First-principles data

| compound | symmetry | case | experiment | theory | remark | volume per atom [Å³/atom] |
|---|---|---|---|---|---|---|
| ordered Mg₀.₅Cd₀.₅S₀.₅Te₀.₅ | P3m1 | - | - | PET-OMAD-S (machine-learned potential) | - | 28.4 |
| GaAl2F9 | P4/mmm | -1% uniaxial strain along [110] | - | SevenNet-l3i5 (machine-learned potential) | - | 12.6 |
| LuAuGe | P6₃mc | -0.75% strain applied along the [112̄0] axis | unstrained LuAuGe (P63mc): volume 19.68 Å³/atom (diffraction) | PET-OMat-S (machine-learned potential) | - | 20.2 |
| hcp Cu | P6₃/mmc | +1.6% biaxial strain parallel to (0001) | unstrained Cu (Fm-3m): volume 11.60 Å³/atom (diffraction) | SevenNet-0 (machine-learned potential) | - | 12.0 |
| GaAl2P3 | I-4m2 | - | - | DFT-LDA | - | 19.9 |
| Cd₃Zn₃STe₅ | Cm | -1.5% biaxial strain parallel to (001) | - | PET-OMAD-S (machine-learned potential) | - | 28.7 |
| ordered ScIn₀.₅Ga₀.₅O₃ | P3̄m1 | +1.5% strain applied along the [0001] axis | - | GGA-PBE | - | 12.7 |
| ZrTi3O8 | Cm | -2% biaxial strain in the (100) plane | - | MACE-MPA-0+D3(BJ) (machine-learned potential) | - | 12.6 |
| ordered BaHf₀.₅Zr₀.₅O₃ | P4/mmm | - | - | GGA-PBE | - | 15.0 |
| La₂YAl₃O₉ | Cmmm | +0.8% biaxial strain parallel to (001) | - | SevenNet-0 (machine-learned potential) | - | 10.9 |
| MgCd₂S₂Se | P3m1 | -2.4% biaxial strain parallel to (112̄0) | - | GGA-PBEsol | - | 24.5 |
| O'3-NaNiO₂ | C2/m | - | volume 9.98 Å³/atom (diffraction) | PET-OMat-S (machine-learned potential) | - | 10.2 |
| Mg5In | P-62m | - | - | DFT-LDA | - | 22.2 |
| rock salt GeSe | Fm3̄m | - | GeSe (Pnma): volume 22.91 Å³/atom (diffraction) | r2SCAN meta-GGA | - | 22.1 |
| TaCu | P6̄m2 | - | - | MACE-MPA-0 (machine-learned potential) | - | 15.2 |
| W2S3Te | P3m1 | - | - | rev-vdW-DF2 | - | 19.6 |
| In₃B₂As₅ | R3m | - | - | PET-OMat-S (machine-learned potential) | - | 23.0 |
| ordered Ga₀.₇₅Al₀.₂₅N | P4̄3m | +0.8% biaxial strain parallel to (001) | - | GFN1-xTB (tight binding) | - | 12.9 |
| TiNb₂Mo₃N₆ | P3m1 | - | - | GGA-PBEsol | - | 10.0 |
| AgCuO4 | Amm2 | at 5 GPa | - | GGA-PBEsol | - | 9.8 |
| MgFeO₂ | R3̄m | -1.6% biaxial strain parallel to (0001) | - | PET-OMat-S (machine-learned potential) | - | 9.9 |
| SiC | R3m | - | SiC (P3m1): volume 10.34 Å³/atom (diffraction) | GFN1-xTB (tight binding) | - | 16.2 |
| AgLiTa₂S₆ | Cmmm | - | - | optB88-vdW | - | 20.1 |
| PbGe₂Se₃ | P3̄m1 | - | - | r2SCAN meta-GGA | - | 24.5 |
| Bi4As | I4/mmm | - | - | MACE-MPA-0 (machine-learned potential) | doubtful: it relaxed to a cell whose proportions differ from the given one's by over 8% | 29.5 |
| cubic Na₂S | - | +0.5% biaxial strain parallel to (001) | unstrained Na2S (Fm-3m): volume 23.39 Å³/atom (diffraction) | GGA-PBE | - | 23.7 |
| HfV₄Si₃ | I4/mcm | - | - | PET-OMAD-S (machine-learned potential) | - | 13.8 |
| Ru | - | +2.25% biaxial strain parallel to (101̄0) | unstrained Ru (P63/mmc): volume 13.55 Å³/atom (diffraction) | r2SCAN meta-GGA | - | 14.0 |
| CdHg₂Te₃ | C2 | +1.5% strain applied along the [100] axis | - | DFT-LDA | - | 29.3 |
| SnSi₂O₆ | C2 | +1% strain applied along the [001] axis | - | rev-vdW-DF2 | - | 13.8 |
| FeNi | P3m1 | - | FeNi (P4/mmm): volume 11.49 Å³/atom (diffraction) | PET-OMat-S (machine-learned potential) | - | 11.2 |
| In₂NP | Pmc2₁ | - | - | GGA-PBEsol | - | 19.9 |